Relaxed structures from a DFT study of vanadium (V, which isn't a vacancy) on Ta's site in LiTaO3 (R3c)

They can include metastable forms and reference structures, such as a clean host or a free molecule. Learned potentials proposed many of the starting structures, and made any amorphous part.

A periodic cell (Li38O114Ta37V), relaxed in r2SCAN:
190
Lattice="7.706 10.3812 4.6005 12.8434 -1.483 -4.6005 -5.1374 11.8642 -4.6005" pbc="T T T"
Li 7.706 10.382 -9.004
O 8.306 8.964 -7.474
O 6.178 10.571 -7.474
O 8.633 11.611 -7.475
Li 5.189 8.936 -6.87
Li 10.215 8.921 -6.87
Li 7.715 13.284 -6.87
Ta 10.273 5.927 -6.179
Ta 2.567 10.384 -6.178
Ta 10.279 14.83 -6.179
V 7.706 10.381 -6.062
O 12.2 3.015 -5.217
O 9.278 4.609 -5.213
O 6.796 5.73 -5.217
O 11.924 5.726 -5.216
O 4.527 7.483 -5.22
O 9.63 7.471 -5.222
O 1.567 9.057 -5.215
O 6.762 9.15 -5.249
O 11.809 9.077 -5.218
O -0.92 10.175 -5.217
O 4.224 10.173 -5.22
O 9.246 10.179 -5.25
O 7.113 11.817 -5.25
O 1.923 11.909 -5.215
O 12.192 11.919 -5.218
O 4.134 13.497 -5.216
O 9.267 13.502 -5.22
O 6.786 14.586 -5.22
O 11.921 14.628 -5.215
O 9.631 16.362 -5.216
O 11.841 17.956 -5.215
Li 10.274 2.952 -4.56
Li 2.575 7.415 -4.568
Li 7.721 7.421 -4.575
Li 12.841 7.419 -4.567
Li 5.135 11.848 -4.572
Li -0.01 11.871 -4.559
Li 10.261 11.873 -4.573
Li 7.705 16.307 -4.567
Li 12.857 16.317 -4.559
Ta 7.7 4.445 -3.871
Ta 12.834 4.442 -3.868
Ta -0.002 8.908 -3.868
Ta 5.11 8.907 -3.869
Ta 10.28 8.87 -3.869
Ta 12.848 13.344 -3.87
Ta 2.568 13.353 -3.87
Ta 7.726 13.365 -3.869
Ta 10.284 17.791 -3.868
Ta 10.308 -0.036 -3.84
Ta -2.617 13.335 -3.841
Ta 15.425 17.843 -3.84
O 8.63 -0.213 -2.911
O 5.777 1.53 -2.92
O 10.924 1.533 -2.914
O 3.571 3.129 -2.917
O 8.709 3.122 -2.913
O 13.838 3.123 -2.911
O 6.059 4.241 -2.918
O 11.193 4.242 -2.911
O 3.213 5.99 -2.924
O 8.353 5.98 -2.918
O 13.483 5.981 -2.916
O 1.005 7.579 -2.914
O 6.151 7.589 -2.943
O 11.262 7.572 -2.91
O -1.647 8.7 -2.912
O 3.494 8.707 -2.912
O 8.618 8.697 -2.931
O 13.756 8.687 -2.923
O 0.645 10.432 -2.911
O 5.791 10.434 -2.931
O 10.902 10.432 -2.945
O 16.055 10.428 -2.919
O -1.567 12.019 -2.912
O 3.57 12.023 -2.916
O 8.709 12.014 -2.93
O 13.847 12.026 -2.916
O 0.917 13.143 -2.914
O 6.064 13.125 -2.945
O 11.194 13.144 -2.917
O 16.336 13.138 -2.919
O -1.932 14.879 -2.912
O 3.211 14.878 -2.919
O 8.361 14.867 -2.912
O 13.491 14.881 -2.915
O 1.003 16.478 -2.917
O 6.148 16.469 -2.922
O 11.279 16.472 -2.909
O 16.419 16.48 -2.91
O 3.491 17.589 -2.918
O 8.629 17.586 -2.915
O 13.761 17.594 -2.913
O 10.925 19.322 -2.912
Li 7.704 1.476 -2.264
Li -0.002 5.929 -2.259
Li 5.14 5.933 -2.269
Li 10.27 5.92 -2.25
Li 15.413 5.931 -2.259
Li 2.561 10.389 -2.251
Li 7.705 10.38 -2.269
Li 12.839 10.382 -2.269
Li -0.005 14.834 -2.264
Li 5.137 14.825 -2.269
Li 10.286 14.831 -2.251
Li 15.418 14.831 -2.264
Li 7.704 19.28 -2.259
Ta -0.004 2.957 -1.569
Ta 5.126 2.953 -1.561
Ta 10.269 2.951 -1.58
Ta 2.559 7.403 -1.564
Ta 7.707 7.416 -1.58
Ta 12.859 7.411 -1.564
Ta 17.99 7.414 -1.569
Ta -0.009 11.875 -1.579
Ta 5.139 11.862 -1.58
Ta 10.273 11.863 -1.58
Ta 15.429 11.859 -1.561
Ta 2.564 16.329 -1.56
Ta 7.701 16.327 -1.564
Ta 12.858 16.314 -1.58
Ta 5.133 20.77 -1.569
O 1.921 0.046 -0.608
O 4.13 1.646 -0.612
O 1.638 2.754 -0.602
O 6.786 2.757 -0.617
O 4.493 4.5 -0.617
O 9.641 4.49 -0.615
O 1.57 6.085 -0.61
O 6.7 6.097 -0.624
O 11.845 6.093 -0.615
O 4.217 7.214 -0.621
O 9.354 7.206 -0.622
O 14.497 7.215 -0.611
O 1.925 8.943 -0.617
O 7.063 8.947 -0.62
O 12.196 8.944 -0.621
O 17.348 8.941 -0.603
O 4.134 10.542 -0.62
O 9.272 10.541 -0.618
O 14.409 10.539 -0.615
O 19.551 10.539 -0.606
O 1.637 11.653 -0.615
O 6.786 11.657 -0.62
O 11.921 11.652 -0.626
O 17.06 11.651 -0.613
O 4.501 13.397 -0.626
O 9.634 13.397 -0.622
O 14.772 13.398 -0.618
O 1.564 14.991 -0.616
O 6.708 14.988 -0.619
O 11.844 15.003 -0.613
O 4.219 16.106 -0.617
O 9.352 16.109 -0.617
O 1.932 17.848 -0.613
O 7.055 17.846 -0.612
O 4.135 19.451 -0.601
O 1.649 20.561 -0.607
Li 2.571 4.435 0.045
Li 7.708 4.447 0.039
Li 5.138 8.9 0.044
Li 10.273 8.896 0.044
Li 15.424 8.906 0.045
Li 2.568 13.345 0.039
Li 7.709 13.345 0.044
Li 12.844 13.348 0.039
Li 5.125 17.8 0.045
Ta 5.137 5.932 0.724
Ta 10.274 5.931 0.727
Ta 2.567 10.38 0.728
Ta 7.705 10.38 0.728
Ta 12.842 10.381 0.724
Ta 5.137 14.829 0.724
Ta 10.274 14.83 0.727
O 3.488 5.726 1.682
O 5.782 7.464 1.683
O 10.916 7.461 1.687
O 3.57 9.062 1.689
O 8.708 9.056 1.685
O 13.847 9.057 1.683
O 6.057 10.176 1.683
O 11.195 10.176 1.683
O 8.352 11.913 1.682
O 6.14 13.507 1.685
O 8.63 14.623 1.687
O 5.783 16.363 1.681
Li 7.707 7.411 2.356
Li 5.134 11.863 2.355
Li 10.276 11.866 2.355

A periodic cell (Li38O114Ta37V, charge +2), relaxed in r2SCAN with forces of up to 0.13 eV/Å left:
190
Lattice="7.706 10.3812 4.6005 12.8434 -1.483 -4.6005 -5.1374 11.8642 -4.6005" pbc="T T T"
O 6.239 10.626 -7.529
O 8.651 11.654 -7.511
O 8.177 8.84 -7.232
Li 5.262 8.961 -6.959
Li 7.697 13.414 -6.903
Li 10.316 8.867 -6.8
Ta 10.286 5.931 -6.193
Ta 2.602 10.349 -6.213
V 7.922 10.664 -6.215
Ta 10.274 14.835 -6.181
O 7.333 8.869 -6.019
O 4.32 10.134 -5.265
O 9.333 10.305 -5.273
O 12.193 3.019 -5.216
O 9.282 4.616 -5.217
O 6.802 5.729 -5.24
O 11.93 5.724 -5.224
O 4.588 7.518 -5.222
O 9.674 7.487 -5.24
O 1.601 9.054 -5.205
O 11.805 9.084 -5.237
O -0.914 10.172 -5.226
O 7.097 11.802 -5.238
O 1.958 11.883 -5.222
O 12.194 11.925 -5.227
O 4.138 13.488 -5.224
O 9.256 13.5 -5.235
O 6.785 14.577 -5.228
O 11.913 14.618 -5.225
O 9.627 16.363 -5.217
O 11.832 17.95 -5.226
Li 12.783 -1.444 -4.577
Li 10.273 2.947 -4.57
Li 2.529 7.365 -4.596
Li 7.789 7.368 -4.598
Li 12.833 7.423 -4.581
Li 0.033 11.834 -4.587
Li 5.155 11.837 -4.572
Li 7.691 16.329 -4.582
Li 12.777 16.284 -4.577
Li 10.303 11.925 -4.52
Ta 15.332 17.623 -4.001
Ta 10.318 -0.01 -3.855
Ta 7.723 4.447 -3.894
Ta 12.807 4.45 -3.853
Ta 0.013 8.91 -3.871
Ta 10.294 8.892 -3.865
Ta 2.561 13.297 -3.911
Ta 12.852 13.341 -3.868
Ta -2.477 13.356 -3.949
Ta 7.74 13.392 -3.854
Ta 10.277 17.782 -3.873
Ta 4.953 8.906 -3.797
O 6.154 7.638 -3.013
O 8.601 8.72 -2.987
O 5.798 10.416 -2.981
O 6.071 13.11 -2.957
O 1.015 16.47 -2.961
O 13.714 17.551 -2.99
O 8.651 -0.219 -2.906
O 5.781 1.534 -2.926
O 10.927 1.564 -2.933
O 3.574 3.14 -2.922
O 8.701 3.126 -2.915
O 13.835 3.133 -2.911
O 6.06 4.253 -2.924
O 11.177 4.259 -2.9
O 3.207 6.027 -2.941
O 8.345 5.997 -2.948
O 13.471 5.984 -2.91
O 0.99 7.572 -2.899
O 11.257 7.597 -2.906
O -1.645 8.692 -2.927
O 13.757 8.698 -2.912
O 3.4 8.759 -2.866
O 0.641 10.437 -2.918
O 10.914 10.443 -2.937
O 16.056 10.427 -2.923
O -1.577 12.018 -2.927
O 3.569 12.004 -2.93
O 8.716 12.03 -2.928
O 13.848 12.021 -2.926
O 0.915 13.14 -2.936
O 11.198 13.143 -2.922
O 16.331 13.133 -2.938
O -1.935 14.881 -2.932
O 3.236 14.852 -2.936
O 8.371 14.883 -2.912
O 13.491 14.876 -2.916
O 6.149 16.473 -2.937
O 11.262 16.468 -2.899
O 16.4 16.458 -2.924
O 3.479 17.595 -2.925
O 8.624 17.597 -2.92
O 10.947 19.318 -2.924
Li 7.71 1.464 -2.294
Li -0.028 5.922 -2.266
Li 15.414 5.93 -2.263
Li 5.138 5.96 -2.291
Li 7.703 10.392 -2.285
Li 12.846 10.39 -2.263
Li -0.011 14.845 -2.265
Li 5.178 14.808 -2.287
Li 15.414 14.801 -2.252
Li 7.696 19.29 -2.27
Li 10.257 5.937 -2.248
Li 2.513 10.432 -2.185
Li 10.291 14.832 -2.239
Ta 2.601 16.219 -1.655
Ta -0.005 2.979 -1.584
Ta 5.166 3.002 -1.611
Ta 10.259 2.953 -1.575
Ta 7.701 7.438 -1.608
Ta 12.865 7.421 -1.561
Ta 17.98 7.415 -1.571
Ta -0.005 11.889 -1.58
Ta 5.138 11.857 -1.589
Ta 10.275 11.867 -1.57
Ta 15.432 11.86 -1.57
Ta 7.694 16.342 -1.569
Ta 12.864 16.316 -1.587
Ta 5.143 20.784 -1.575
Ta 2.511 7.369 -1.525
O 6.67 6.122 -0.678
O 1.885 17.798 -0.651
O 1.897 0.045 -0.594
O 4.151 1.631 -0.633
O 6.788 2.747 -0.63
O 1.641 2.751 -0.616
O 4.486 4.49 -0.624
O 9.627 4.491 -0.614
O 1.559 6.049 -0.591
O 11.828 6.109 -0.619
O 4.2 7.214 -0.631
O 9.336 7.212 -0.639
O 14.497 7.218 -0.609
O 1.905 8.925 -0.59
O 12.198 8.945 -0.603
O 17.357 8.938 -0.6
O 7.061 8.956 -0.638
O 4.126 10.539 -0.631
O 9.276 10.543 -0.62
O 14.413 10.542 -0.613
O 19.541 10.552 -0.646
O 1.637 11.645 -0.626
O 6.785 11.649 -0.639
O 11.922 11.647 -0.616
O 17.065 11.665 -0.63
O 4.503 13.392 -0.646
O 9.644 13.407 -0.618
O 14.774 13.404 -0.63
O 1.561 14.984 -0.64
O 6.697 14.996 -0.641
O 11.844 15.025 -0.61
O 4.211 16.116 -0.634
O 9.343 16.106 -0.624
O 7.061 17.86 -0.619
O 1.654 20.552 -0.595
O 4.119 19.5 -0.53
Li 7.691 4.466 -0.021
Li 5.137 8.901 0.046
Li 10.268 8.899 0.037
Li 15.435 8.91 0.026
Li 2.569 13.334 0.047
Li 7.705 13.349 0.025
Li 12.844 13.348 0.009
Li 5.152 17.805 0.042
Li 2.56 4.431 0.059
Ta 5.133 5.938 0.711
Ta 10.269 5.932 0.717
Ta 2.567 10.376 0.732
Ta 7.704 10.386 0.72
Ta 12.855 10.379 0.722
Ta 5.133 14.831 0.711
Ta 10.273 14.844 0.725
O 3.49 5.72 1.677
O 5.782 7.459 1.676
O 10.885 7.459 1.705
O 3.575 9.061 1.69
O 8.714 9.066 1.683
O 13.874 9.058 1.694
O 6.063 10.168 1.684
O 11.206 10.177 1.705
O 8.347 11.924 1.664
O 6.147 13.52 1.664
O 8.631 14.64 1.686
O 5.775 16.368 1.668
Li 7.699 7.428 2.237
Li 5.144 11.871 2.345
Li 10.266 11.883 2.28

A periodic cell (Li38O114Ta37V, charge +4), relaxed in r2SCAN with forces of up to 0.19 eV/Å left:
190
Lattice="7.706 10.3812 4.6005 12.8434 -1.483 -4.6005 -5.1374 11.8642 -4.6005" pbc="T T T"
O 6.158 10.543 -7.487
O 8.576 11.875 -7.512
O 8.452 8.913 -7.413
Li 5.066 8.894 -6.993
Li 10.435 8.864 -6.943
Li 7.666 13.61 -6.862
V 7.566 10.925 -6.546
Ta 10.291 5.919 -6.212
Ta 2.594 10.396 -6.212
Ta 10.265 14.838 -6.202
O 7.899 9.002 -6.061
O 8.822 9.924 -5.42
O 4.615 7.559 -5.251
O 11.707 9.126 -5.26
O 4.294 10.149 -5.256
O 6.995 11.937 -5.322
O 12.188 3.027 -5.21
O 9.277 4.599 -5.226
O 6.83 5.737 -5.222
O 11.93 5.73 -5.225
O 9.671 7.422 -5.191
O 1.591 9.078 -5.215
O -0.908 10.185 -5.213
O 1.937 11.912 -5.226
O 12.183 11.954 -5.218
O 4.128 13.499 -5.214
O 9.249 13.512 -5.241
O 6.784 14.622 -5.237
O 11.912 14.635 -5.219
O 9.622 16.366 -5.209
O 11.85 17.945 -5.205
Li 10.289 3.014 -4.575
Li 12.864 7.426 -4.595
Li 0.045 11.826 -4.59
Li 7.677 16.338 -4.583
Li 12.78 16.286 -4.611
Li 5.102 11.851 -4.527
Li 7.826 7.248 -4.437
Li 10.356 12.064 -4.417
Ta 10.232 0.109 -3.994
Ta -2.449 13.39 -4.013
Ta 15.354 17.639 -4.016
Ta 7.741 4.427 -3.898
Ta 12.805 4.487 -3.864
Ta 0.048 8.884 -3.863
Ta 2.547 13.326 -3.904
Ta 7.725 13.422 -3.856
Ta 12.848 13.388 -3.898
Ta 10.266 17.776 -3.903
Ta 10.305 8.792 -3.831
Ta 4.922 8.906 -3.778
O 6.141 7.643 -3.004
O 8.591 8.684 -2.974
O 5.79 10.426 -2.998
O 10.827 10.451 -3.033
O 8.704 12.032 -2.978
O 6.061 13.125 -2.962
O 8.662 -0.218 -2.927
O 5.772 1.549 -2.945
O 10.925 1.536 -2.924
O 8.707 3.106 -2.918
O 3.575 3.151 -2.941
O 13.852 3.179 -2.914
O 11.173 4.243 -2.91
O 6.067 4.267 -2.925
O 3.228 6.006 -2.886
O 8.338 5.977 -2.932
O 13.472 6.002 -2.901
O 0.968 7.574 -2.852
O 11.256 7.55 -2.87
O -1.634 8.669 -2.933
O 13.729 8.701 -2.918
O 0.601 10.449 -2.906
O 16.041 10.437 -2.923
O 3.558 12.02 -2.932
O 13.829 12.039 -2.921
O -1.626 12.068 -2.906
O 0.899 13.147 -2.929
O 16.324 13.137 -2.938
O 11.202 13.157 -2.931
O -1.938 14.902 -2.942
O 3.226 14.867 -2.931
O 8.368 14.899 -2.919
O 13.497 14.928 -2.937
O 1.017 16.482 -2.949
O 6.149 16.485 -2.933
O 11.284 16.534 -2.854
O 16.412 16.471 -2.929
O 3.484 17.608 -2.908
O 8.654 17.606 -2.877
O 13.811 17.666 -2.888
O 10.899 19.309 -2.89
O 3.392 8.798 -2.809
Li 7.697 10.387 -2.35
Li 7.688 1.48 -2.279
Li -0.023 5.933 -2.266
Li 15.41 5.929 -2.315
Li 5.148 5.979 -2.275
Li 12.784 10.388 -2.296
Li 5.162 14.809 -2.286
Li 15.445 14.814 -2.266
Li -0.009 14.866 -2.29
Li 7.71 19.303 -2.259
Li 10.249 5.901 -2.218
Li 2.485 10.455 -2.174
Li 10.292 14.856 -2.226
Ta -0.005 3.017 -1.6
Ta 5.171 3.039 -1.639
Ta 10.245 2.965 -1.563
Ta 7.69 7.434 -1.588
Ta 17.967 7.406 -1.581
Ta -0.032 11.914 -1.583
Ta 5.13 11.861 -1.593
Ta 10.256 11.881 -1.581
Ta 15.35 11.87 -1.624
Ta 2.6 16.243 -1.649
Ta 7.668 16.334 -1.568
Ta 12.912 16.322 -1.58
Ta 5.177 20.785 -1.573
Ta 2.516 7.374 -1.536
Ta 12.882 7.425 -1.537
Li 10.3 17.785 -0.807
O 6.668 6.111 -0.667
O 11.914 11.63 -0.665
O 4.498 13.396 -0.65
O 1.905 0.066 -0.599
O 4.165 1.641 -0.633
O 1.648 2.775 -0.643
O 6.781 2.758 -0.635
O 4.483 4.494 -0.618
O 9.622 4.504 -0.614
O 1.553 6.067 -0.585
O 11.84 6.114 -0.598
O 4.2 7.219 -0.616
O 9.329 7.216 -0.622
O 14.516 7.238 -0.601
O 1.905 8.933 -0.574
O 7.038 8.949 -0.626
O 17.358 8.935 -0.587
O 12.192 8.95 -0.611
O 9.27 10.538 -0.64
O 14.417 10.548 -0.614
O 4.114 10.562 -0.617
O 19.545 10.559 -0.636
O 1.595 11.645 -0.613
O 6.779 11.661 -0.646
O 17.051 11.691 -0.628
O 9.65 13.406 -0.628
O 14.757 13.406 -0.637
O 1.562 14.991 -0.634
O 6.693 14.988 -0.636
O 11.861 15.061 -0.602
O 4.21 16.12 -0.629
O 9.348 16.102 -0.644
O 1.877 17.802 -0.627
O 7.066 17.863 -0.614
O 4.132 19.504 -0.55
O 1.655 20.543 -0.622
Li 2.547 4.464 0.047
Li 7.676 4.47 -0.017
Li 5.115 8.896 0.035
Li 10.274 8.912 0.036
Li 15.421 8.914 0.039
Li 2.571 13.333 0.008
Li 12.815 13.35 0.001
Li 7.708 13.362 0.018
Li 5.168 17.82 0.045
Ta 5.125 5.944 0.713
Ta 10.266 5.949 0.722
Ta 2.546 10.375 0.733
Ta 7.703 10.392 0.682
Ta 12.847 10.39 0.716
Ta 5.124 14.83 0.708
Ta 10.285 14.894 0.728
O 3.491 5.737 1.69
O 5.775 7.471 1.674
O 10.892 7.479 1.7
O 3.57 9.074 1.698
O 8.697 9.108 1.717
O 13.868 9.081 1.688
O 6.089 10.179 1.72
O 11.201 10.192 1.692
O 8.326 11.909 1.688
O 6.139 13.518 1.666
O 8.628 14.646 1.673
O 5.783 16.353 1.67
Li 7.699 7.451 2.209
Li 5.14 11.872 2.22
Li 10.26 11.902 2.203
Li 7.693 10.385 3.772

A periodic cell (Li38O114Ta37V, charge -2, atomic moments summing to 1.9 μB), relaxed in r2SCAN:
190
Lattice="7.706 10.3812 4.6005 12.8434 -1.483 -4.6005 -5.1374 11.8642 -4.6005" pbc="T T T"
Li 7.708 10.38 -9.035
O 8.346 8.917 -7.519
O 6.142 10.564 -7.517
O 8.643 11.648 -7.52
Li 5.227 8.927 -6.845
Li 10.208 8.951 -6.835
Li 7.69 13.258 -6.836
Ta 10.272 5.933 -6.182
Ta 2.572 10.382 -6.181
V 7.714 10.374 -6.21
Ta 10.274 14.828 -6.179
O 12.204 3.011 -5.231
O 9.271 4.6 -5.229
O 6.779 5.728 -5.234
O 11.925 5.719 -5.233
O 4.475 7.45 -5.222
O 9.633 7.438 -5.204
O 1.56 9.062 -5.231
O 6.663 9.059 -5.202
O 11.861 9.05 -5.223
O 9.377 10.148 -5.2
O -0.927 10.175 -5.231
O 4.192 10.187 -5.201
O 1.919 11.921 -5.234
O 12.201 11.906 -5.234
O 7.073 11.953 -5.184
O 4.141 13.514 -5.232
O 9.293 13.525 -5.201
O 11.932 14.627 -5.233
O 6.782 14.654 -5.219
O 9.637 16.37 -5.234
O 11.843 17.963 -5.229
Li 10.279 2.961 -4.564
Li 2.575 7.43 -4.559
Li 12.829 7.413 -4.561
Li 7.702 7.455 -4.623
Li 5.174 11.849 -4.61
Li 10.242 11.845 -4.611
Li -0.006 11.864 -4.566
Li 7.718 16.304 -4.557
Li 12.848 16.319 -4.566
Ta 10.292 -0.024 -3.856
Ta 7.703 4.456 -3.887
Ta 12.866 4.451 -3.895
Ta -0.013 8.876 -3.897
Ta 5.218 8.902 -3.93
Ta 10.232 8.968 -3.928
Ta -2.599 13.346 -3.858
Ta 2.575 13.347 -3.888
Ta 7.661 13.274 -3.931
Ta 12.838 13.341 -3.888
Ta 10.262 17.817 -3.894
Ta 15.429 17.819 -3.858
O 8.618 -0.201 -2.927
O 5.789 1.534 -2.928
O 10.916 1.545 -2.929
O 3.575 3.125 -2.928
O 8.704 3.133 -2.929
O 13.847 3.119 -2.924
O 6.057 4.247 -2.932
O 11.204 4.249 -2.936
O 3.216 5.967 -2.917
O 8.355 5.977 -2.921
O 13.497 5.979 -2.93
O 0.995 7.57 -2.927
O 6.14 7.557 -2.903
O 11.295 7.589 -2.932
O -1.657 8.695 -2.925
O 3.489 8.672 -2.932
O 8.626 8.692 -2.906
O 13.776 8.702 -2.918
O 0.642 10.421 -2.937
O 5.777 10.431 -2.901
O 10.937 10.44 -2.902
O 16.058 10.434 -2.928
O -1.554 12.024 -2.929
O 3.565 12.023 -2.921
O 8.712 12.032 -2.897
O 13.844 12.023 -2.932
O 0.928 13.143 -2.932
O 11.197 13.147 -2.921
O 16.328 13.148 -2.926
O 6.038 13.158 -2.895
O -1.917 14.886 -2.926
O 3.217 14.878 -2.935
O 8.335 14.898 -2.929
O 13.484 14.872 -2.931
O 1 16.465 -2.929
O 6.125 16.483 -2.915
O 11.268 16.48 -2.935
O 16.418 16.453 -2.927
O 3.485 17.589 -2.931
O 8.625 17.605 -2.928
O 13.757 17.579 -2.931
O 10.928 19.335 -2.927
Li 7.711 1.487 -2.271
Li 0.006 5.93 -2.265
Li 5.138 5.928 -2.263
Li 15.411 5.939 -2.264
Li 10.284 5.95 -2.291
Li 2.578 10.364 -2.292
Li 7.705 10.384 -2.291
Li 12.847 10.385 -2.263
Li -0.001 14.823 -2.272
Li 5.131 14.835 -2.261
Li 10.254 14.83 -2.291
Li 15.404 14.83 -2.271
Li 7.7 19.275 -2.265
Ta 0.003 2.96 -1.581
Ta 5.135 2.957 -1.579
Ta 10.289 2.977 -1.591
Ta 2.594 7.447 -1.611
Ta 7.705 7.414 -1.588
Ta 12.805 7.422 -1.611
Ta 17.987 7.42 -1.58
Ta 0.003 11.848 -1.593
Ta 5.137 11.868 -1.586
Ta 10.275 11.865 -1.587
Ta 15.422 11.867 -1.578
Ta 2.562 16.318 -1.58
Ta 7.724 16.273 -1.614
Ta 12.83 16.321 -1.594
Ta 5.13 20.763 -1.582
O 1.925 0.047 -0.624
O 4.143 1.641 -0.635
O 1.655 2.762 -0.63
O 6.79 2.765 -0.63
O 4.497 4.501 -0.628
O 9.626 4.505 -0.633
O 1.571 6.102 -0.632
O 6.71 6.087 -0.616
O 11.84 6.088 -0.624
O 4.222 7.21 -0.62
O 9.355 7.212 -0.624
O 14.482 7.21 -0.633
O 7.062 8.945 -0.618
O 1.921 8.951 -0.624
O 12.198 8.952 -0.621
O 17.335 8.952 -0.629
O 4.135 10.541 -0.62
O 9.276 10.542 -0.615
O 14.407 10.544 -0.626
O 19.547 10.544 -0.622
O 1.654 11.659 -0.631
O 6.784 11.661 -0.616
O 11.927 11.668 -0.616
O 17.058 11.669 -0.634
O 4.482 13.393 -0.613
O 9.631 13.398 -0.621
O 14.762 13.399 -0.629
O 1.568 14.983 -0.63
O 6.701 14.988 -0.618
O 11.839 14.986 -0.63
O 4.217 16.101 -0.629
O 9.36 16.112 -0.621
O 1.916 17.834 -0.639
O 7.069 17.84 -0.634
O 4.133 19.429 -0.634
O 1.647 20.554 -0.623
Li 7.709 4.446 0.033
Li 2.576 4.455 0.026
Li 5.138 8.9 0.031
Li 10.275 8.898 0.031
Li 15.405 8.903 0.026
Li 2.564 13.346 0.035
Li 7.708 13.348 0.03
Li 12.845 13.352 0.033
Li 5.141 17.785 0.023
Ta 5.14 5.934 0.717
Ta 10.271 5.933 0.711
Ta 2.571 10.384 0.711
Ta 7.706 10.382 0.715
Ta 12.839 10.384 0.716
Ta 5.136 14.827 0.717
Ta 10.277 14.829 0.711
O 3.493 5.734 1.671
O 5.787 7.466 1.675
O 10.915 7.469 1.667
O 3.575 9.061 1.672
O 8.703 9.055 1.676
O 13.838 9.059 1.672
O 6.057 10.182 1.676
O 11.192 10.179 1.676
O 8.356 11.911 1.675
O 6.139 13.503 1.677
O 8.627 14.621 1.671
O 5.788 16.354 1.671
Li 7.704 7.408 2.346
Li 5.133 11.868 2.347
Li 10.28 11.867 2.345
